{"compound": "La3Rh4Ge4", "space_group": "Immm", "method": "DFT-r2SCAN", "bulk modulus [GPa]": 119}
{"compound": "Zr2O", "space_group": "P-3m1, #164", "method": "DFT-r2SCAN", "bulk modulus [GPa]": 172}
{"compound": "Fe5(PO4)4", "space_group": "P-1, #2", "method": "r²SCAN+U", "bulk modulus [GPa]": 68}
{"compound": "silver orthosilicate", "space_group": "P42/n, #86", "method": "DFT-PBEsol", "bulk modulus [GPa]": 76}
{"compound": "SrNiTeO6", "space_group": "P312, #149", "method": "r²SCAN+rVV10", "bulk modulus [GPa]": 116}
{"compound": "ZrTaNi6", "space_group": "P-6m2", "method": "DFT-r2SCAN", "bulk modulus [GPa]": 217}
{"compound": "Cs2Pd3Bi2", "space_group": "C2/m, #12", "method": "r²SCAN+rVV10", "bulk modulus [GPa]": 35}
{"compound": "SrV2O5", "space_group": "Pmmn, #59", "method": "DFT-r2SCAN", "bulk modulus [GPa]": 71}
{"compound": "Ca3WO6", "space_group": "R-3", "method": "r²SCAN+U", "bulk modulus [GPa]": 118}
{"compound": "Ho2Mg", "space_group": "Cmcm, #63", "method": "r²SCAN+rVV10", "bulk modulus [GPa]": 45}
{"compound": "TbNi3CuB", "space_group": "P6/mmm, #191", "method": "DFT-r2SCAN", "bulk modulus [GPa]": 162}
{"compound": "rock-salt strontium monotelluride", "space_group": "Fm-3m, #225", "expt.": "bulk modulus = 39.5 GPa (powder)", "method": "r²SCAN+rVV10", "bulk modulus [GPa]": 37}
{"compound": "Fe4Zn", "space_group": "R-3m, #166", "method": "DFT-r2SCAN", "bulk modulus [GPa]": 157}
{"compound": "Ba2LaCu2NbO8", "space_group": "Ima2", "method": "r²SCAN+U", "bulk modulus [GPa]": 130}
{"compound": "Hf2CO", "space_group": "R-3m, #166", "method": "DFT-r2SCAN", "bulk modulus [GPa]": 221}
{"compound": "In3AlN4", "space_group": "Cm", "method": "DFT-r2SCAN", "bulk modulus [GPa]": 154}